[LDA] hexagonal GaTi₂(101̄0) (space group P6₃/mmc), 15.5 Å film: work function = 3.99 eV
[GGA-PBE] orthorhombic IrWO₄(010) (space group Cmmm), 6.6 Å film: work function = 5.07 eV
[GFN1-xTB (tight binding)] trigonal MoNbS₄ (space group P3̄m1), arsenic replacing sulfur (AsS) (site 2 of 4), 12.5% As (remark: doubtful: it relaxed to a cell whose proportions differ from the given one's by over 8%): density of states within about 0.4 eV of the Fermi level = 0.650 states/eV per atom
[GGA-PBEsol] HfTiCu2Ge2 (space group I4mm), (100) surface, 7.4 Å film: surface energy = 2.25 J/m²
[GGA-PBEsol] Ta₂BP, film with its surfaces parallel to the (112̄0) planes, about 8 Å thick (on the ordered crystal's own axes), with Al for the outermost B: work function = 4.74 eV
[LDA] cubic Ga₃Ti(111) (space group Pm3̄m), 11.4 Å film: density of states within about 0.2 eV of the Fermi level = 0.334 states/eV per atom
[GGA-PBEsol] LiFeP (space group P4/nmm), (100) surface, 9.2 Å film (remark: doubtful): mean distance to the nearest neighbour = 2.314 Å, distance between the film's outermost nuclei = 7.343 Å, shortest distance between two atoms = 2.130 Å
[HSE06@PBE] PbF2 (space group Fm-3m), (111) surface, 13.6 Å film: calculated smallest direct gap = 5.718 eV [experimental value: bulk PbF2 (Fm-3m): band gap = 5.84 eV (298 K, reflectance)]
[GGA-PBEsol] rhombohedral CsICl₂(101̄0) (space group R3̄m), 3.6 Å film: surface energy = 0.09 J/m²
[GGA-PBEsol] hexagonal ReVB₄(112̄0) (space group P6̄m2), 8.6 Å film: mean distance to the nearest neighbour = 1.865 Å, distance between the film's outermost nuclei = 6.997 Å, shortest distance between two atoms = 1.654 Å
[PBE+D3] In2Ga2SSe3 (space group P3m1), Zn substituting for Ga (site 2 of 2), 1 in 8 (remark: doubtful): calculated widest gap near the Fermi level = 0.313 eV
[r2SCAN+rVV10] trigonal ZrSSe (space group P3̄m1), isolated sheet, 1 layer (remark: doubtful): electron affinity = 5.62 eV